Calculated properties

ordered In₂.₅Ga₀.₅S₄ (space group I4̄), [110] axis strained by +2%, remaining dimensions unchanged / r2SCAN / lowest optical phonon frequency at Γ (imaginary shown as negative) 29.57 cm⁻¹
γ-TaNO, -3% [001] uniaxial strain / r2SCAN / volume per atom 13.3 A^3/atom [experiment: unstrained TaNO (C2/m): volume 13.51 Å³/atom (diffraction)]
27R-SiC (space group R3m), +1% uniaxial strain along [0001] / r2SCAN / lowest optical phonon frequency at Γ (imaginary shown as negative) 102.7 cm⁻¹ / average high-frequency dielectric constant 6.643 / long-wavelength index of refraction (isotropic average) 2.577 / birefringence (n_e − n_o) 0.061 [experiment: unstrained SiC (F-43m): electronic permittivity 6.52; unstrained SiC (trigonal): refractive index 2.654 (293 K); unstrained SiC (α (4H or 6H)): size of the birefringence 0.043 (single crystal, at 589 nm)]
CaPtH4 (space group Immm) / PBEsol / static k value 16.2
VPd₂Cu (space group I4/mmm) / WC (remark: doubtful: it includes the strain energy of another functional's geometry) / ΔH_f -0.21 eV per atom
CdZn3Se2Te2 (space group Pm), -2.4% biaxial strain in the (010) plane / HSE06 / volume per atom 26.7 A^3/atom
RaGa₂Br₆ (space group R3) / rev-vdW-DF2 (remark: doubtful: it includes the strain energy of another functional's geometry) / ΔH_f -1.43 eV per atom
Ba₂Sc₂O₅ (space group P4/mmm), pressure: 3 GPa / LAK / volume per atom 15.8 A^3/atom
Cs₄AuI₂Cl (space group P2/m) / HSE06 / computed E_gap 4.04 eV
HgSiS (space group Pmn21) / r2SCAN (remark: without LO-TO splitting) / highest phonon wavenumber at q = 0 (without LO–TO splitting) 384 cm⁻¹
Sr2Fe2OS2Cl2 (space group I4/mmm), -1% uniaxial strain along [001] / r2SCAN / volume per atom 19.2 A^3/atom
MgAgBi (space group P4/nmm) / PBEsol / bulk elastic modulus 54 GPa
Nb₄Al₃ (space group P6/mmm) / LDA / ΔH_f -0.27 eV per atom
LiCdSBr (space group P3m1) / LDA / computed E_gap 1.62 eV
ordered ZnSn₀.₅Ge₀.₅P₂ (space group I4̄) / LDA / computed smallest direct gap 1.087 eV
KLiMgSe₂ (space group I4̄m2) / GW (G0W0 from r2SCAN) / computed smallest direct gap 4.509 eV
Sc4CN (space group P2/m) / HISS / computed E_gap 0.00 eV
In₅N₄P (space group R3m), -2.25% [0001] uniaxial strain / PBEsol / DOS near E_F (about ±0.2 eV) 0.065 states/eV per atom / energy relative to the unstrained structure 4.833 meV per atom / uniaxial stress σ (positive in tension) -3.891 GPa
Sr4Sc4In3Ga (space group I4mm), +2% uniaxial strain along [110] / PET-OMat-S (machine-learned potential) / lowest optical phonon frequency at Γ (imaginary shown as negative) 59.50 cm⁻¹
ordered PtAl₀.₇₅Ga₀.₂₅ (space group Im3̄m) / PBEsol / DOS near E_F (about ±0.4 eV) 0.354 states/eV per atom / highest Γ-point phonon frequency of the simulation cell 277.3 cm⁻¹
Sn₇C (space group Pm) / r2SCAN / crystallographic density D_x 5.902 g cm⁻³ / mean nearest-neighbour distance 2.527 Å / lattice parameter a 7.214 Å / b 4.329 Å / c-axis length 7.595 Å / conventional-cell β 90.34 degrees
CdHg₂Te₃ (space group I4̄m2) / HISS / computed E_gap 0.67 eV
In2Al3P2Sb3 (space group R3m), at 0.5 GPa / CAM-B3LYP / volume per atom 27.5 A^3/atom
Zn2AsBr (space group I-42d) / PET-MAD-S 1.6 (machine-learned potential) / ΔH_f -0.58 eV per atom